We ran GGA-PBEsol on the (001) facet of InSeO3F in P-1 (6.5 Å thick) and found that its calculated Eg^dir is 3.606 eV.
We ran HSE on the (100) facet of SrMg2O3 in Immm (5.0 Å thick) and found that its calculated Eg^dir is 2.725 eV.
We ran HSE on the (010) facet of SrAl2TiO6 in C2/c (11.0 Å thick) and found that its calculated Eg^dir is 4.072 eV.
We ran r²SCAN on molybdenum digermanide in P6222 (remark: doubtful: the gap is so narrow that the bands may be crossed or inverted) and found that its calculated Eg^dir is 0.394 eV.
We ran HSE12s on At in Cmce and found that its calculated Eg^dir is 1.631 eV.
When the (110) facet of magnesium dicarbide in P42/mnm (11.1 Å thick) is calculated with HSE, the calculated Eg^dir is 3.803 eV.
When the (110) facet of Nb2Te3 in P21/m (9.5 Å thick) is calculated with HSE, the calculated Eg^dir is 0.583 eV.
We ran N12 on the (101) facet of scheelite-type yttrium vanadate (13.7 Å thick) and found that its calculated Eg^dir is 2.943 eV. Experimentally, bulk YVO4 (I41/amd) has a band gap of 3.78 eV (optical absorption).
We ran HISS on the (111) facet of Sc2CrH6 in Fm-3m (7.5 Å thick) and found that its calculated Eg^dir is 1.898 eV.
When RbZnP in P-6m2 is calculated with SG4, the calculated Eg^dir is 0.690 eV.
When the (010) facet of ordered Sn0.5Ge0.5Te in Cm (6.4 Å thick) is calculated with r²SCAN, the calculated Eg^dir is 0.826 eV.
When the (010) surface of BaCF in C2/m (6.5 Å film) is calculated with PBEsol+D3, the calculated Eg^dir is 3.156 eV.